r²SCAN run on BaAuO4 (space group P-1) finished: cell volume per atom = 15.9 Å3/atom
MACE-MPA-0 (machine-learned potential) run on TaW₃Si₈ (space group No. 47) finished: bulk elastic modulus = 275 GPa
GGA-PBEsol run on Mg₂HgZnS₄ (space group No. 156) finished: C13 = 44.54 GPa, C33 = 104.0 GPa, C44 = 16.58 GPa, VRH Poisson's ratio = 0.358, polycrystalline longitudinal sound velocity = 4.619 km/s, transverse wave speed cT in a polycrystalline solid = 2.172 km/s
PET-OMat-S (machine-learned potential) run on hexagonal Mn₃Ge, (0001) in-plane biaxial strain of +1.6% (remark: without LO-TO splitting) finished: top zone-centre optical mode = 276 cm-1
BEEF-vdW run on Ni₅PtCu₄Ga₂ (space group No. 12) finished: cell volume per atom = 12.4 Å3/atom
GGA-PBEsol run on monoclinic AgCNS finished: minimum first-shell coordination distance d_min of C = 1.173 angstrom, maximum distance from C to its first-shell neighbors = 1.173 angstrom
r²SCAN run on Al₆As₅N (space group No. 157) finished: cell volume per atom = 20.1 Å3/atom
r²SCAN run on TiPdNiAu (space group I-4m2) finished: cell parameter a = 3.859 angstrom, c = 7.711 angstrom, calculated density = 11.85 g/cm³, mean nearest-neighbor separation = 2.728 angstrom
r²SCAN-L run on Mn (space group No. 166), under 15 GPa finished: average DOS within approximately ±0.2 eV of the Fermi level = 1.344 states/eV per atom, mean Fermi speed = 2.954 10⁵ m/s
r²SCAN run on Sc₉Hf₂Zr (space group No. 71), -2.25% uniaxial strain parallel to [010] finished: maximum distance from Hf to its first-shell neighbors = 3.284 angstrom, mean transverse normal strain = 0.859 %
r²SCAN run on BaB₂HfO₆ (space group No. 148), +1% uniaxial strain parallel to [112̄0] finished: cell volume per atom = 13.0 Å3/atom [experimental value: unstrained BaB2HfO6 (R3c): volume 13.00 Å³/atom (295 K, diffraction)]
HSE06 run on B₄PAs₂Sb (space group No. 160), (112̄0)-plane biaxial strain: +1%, cell clamped out of plane finished: mean nearest-neighbor separation = 2.061 angstrom, minimum first-shell coordination distance d_min of P = 1.942 angstrom, maximum distance from P to its first-shell neighbors = 2.087 angstrom
LDA run on Al₃N₂P (space group No. 157) finished: calculated band gap = 1.30 eV
HSE06 run on CsKS (space group P4/nmm) finished: cell volume per atom = 36.5 Å3/atom
vdW-DF2 run on IrAg2Cu3 (space group P2/m) finished: average DOS within approximately ±0.2 eV of the Fermi level = 0.669 states/eV per atom
AM05 run on Pt₂NiCuAl₂ (space group No. 160) finished: E_form = -0.26 eV/atom
PET-OMat-S (machine-learned potential) run on MgZr (space group No. 164) finished: cell volume per atom = 23.3 Å3/atom
r²SCAN run on SrPdCd₄ (space group No. 187), same cell size and shape as SrPdAg₄ finished: room-temperature resistivity = 15.4 micro-ohm cm
LDA+SOC run on CuSn2 (space group R-3m), on the lattice of AuSn2 finished: average DOS within approximately ±0.2 eV of the Fermi level = 0.468 states/eV per atom
r²SCAN-L run on Sn₂GeSi₅ (space group No. 156) finished: E_form = 0.15 eV/atom
r²SCAN+D3(BJ) run on HfZr₃O₈ (space group No. 10) (remark: doubtful) finished: average electron effective mass = 0.86 m0
GGA-PBEsol run on beta-BaHfP₂O₈ (remark: doubtful) finished: hole effective mass mh* harmonically averaged over directions = 2.019 m0
SevenNet-l3i5 (machine-learned potential) run on Rb₄Br₂IClF₄ (space group No. 38) finished: lowest zone-centre optic mode frequency (negative when imaginary) = 38.65 cm-1
PBE0 run on K2Pt (space group Fm-3m) finished: calculated min. direct gap = 2.861 eV